First-principles data

scheelite LaNbO4, (001) surface, 5.9 Å slab / PBE0@PBE / electron affinity: 1.3 eV
BN (space group P-6m2), sheet, 2 layers / rVV10 / cleavage energy: 0.5 J/m2
Ga2AlAs3 (space group Imm2, no. 44), (010) surface, 18.3 Å slab / PBE / ionization energy: 5.1 eV
rocksalt ZrC (space group Fm-3m, no. 225), (110) surface, 8.3 Å slab / PBE / surface energy: 3.2 J/m2; vs observed: ZrC (Fm-3m): mean surface energy 0.9 J/m²
dyscrasite (Ag3Sb) (space group Pmm2, no. 25), neutral silver vacancy (site 3 of 3), calculated in a cell of 32 atoms / PBE / density of states within about 0.4 eV of the Fermi level: 0.323 states/eV per atom
rutile TiO2 (space group P42/mnm), (100) surface, 9.2 Å film / PBE+U / ionization energy: 7.7 eV; vs observed: TiO2 (P42/mnm): ionisation energy 8 eV ((110) face)
HfTiSi2, slab model of the (010) surface, around 10 Å in thickness, indices relative to the ordered structure's axes, outermost Hf exchanged for Zr / PBE / theoretical band gap: 0.0 eV
GaAlPSb (space group R3m, no. 160) / r²SCAN / theoretical widest gap near the Fermi level: 0.658 eV / theoretical gap between filled and empty levels: 0.658 eV